Simulation summary

| compound | symmetry | case | method | remark | K<sub>0</sub> [GPa] | measured |
|---|---|---|---|---|---|---|
| AgCu<sub>7</sub> | No. 225 | - | MACE-MPA-0 (machine-learned potential) | - | 125 | - |
| Co<sub>3</sub>Ni | No. 59 | - | EAM (force field) | - | 182 | - |
| SSe<sub>9</sub>Ti<sub>5</sub> | No. 156 | - | rVV10 | - | 39 | - |
| AgSc<sub>2</sub>Zn | No. 63 | - | PET-OMat-S (machine-learned potential) | - | 75 | - |
| Mn2CuSnS4 | I-42m | - | MACE-MPA-0 (machine-learned potential) | - | 48 | - |
| Br<sub>6</sub>Cs<sub>2</sub>NaSb | No. 225 | - | PBEsol | - | 17 | - |
| MnO<sub>8</sub>Rh<sub>2</sub>S | No. 10 | - | MACE-MPA-0 (machine-learned potential) | - | 148 | - |
| GeIr<sub>4</sub>Si | No. 31 | lattice fixed to that of Co<sub>4</sub>SiGe | SevenNet-0 (machine-learned potential) | - | 571 | - |
| AuY<sub>2</sub>Zn<sub>3</sub> | No. 99 | - | HSE06 | - | 69 | - |
| TaSiP | P4/nmm | - | PBEsol | - | 191 | - |
| CsH<sub>4</sub>RbSr | No. 63 | lattice fixed to that of CsRbCaH<sub>4</sub> | PET-OMat-S (machine-learned potential) | - | 24 | - |
| chromium disilicide (CrSi<sub>2</sub>) | No. 123 | - | MACE-MPA-0 (machine-learned potential) | not the ground state | 123 | CrSi2 (P6222): bulk modulus = 172 GPa (single crystal) |